formula & symmetry & system & theory & theoretical energy gap [eV] & experimental value \\
\hline
BaAs2B2O7 & R32, #155 & lattice parameters set to BaSb2B2O7 values & HSE06 & 5.33 & - \\
Heusler YPd2In & - & - & r²SCAN & 0.00 & - \\
hexagonal CsMgCl3 & P63/mmc & - & HSE06 & 6.69 & band gap = 8.5 eV \\
Au2NiGa & P4/mmm, #123 & lattice parameters set to Ir2NiGa values & HSE06 & 0.00 & - \\
WTaC2 & Pmm2 & - & LDA & 0.00 & - \\
CsInRuH6 & P312, #149 & - & DD-PBE0 & 3.99 & - \\
HfTiAl2 & P4/mmm, #123 & sheared by +3% between the [001] and [110] axes & HSE06 & 0.00 & - \\
Ba2HgO2Br2 & C2/m, #12 & uniaxial ε_[001] = +2.4%, ε_⊥ = 0 & HSE06 & 4.89 & - \\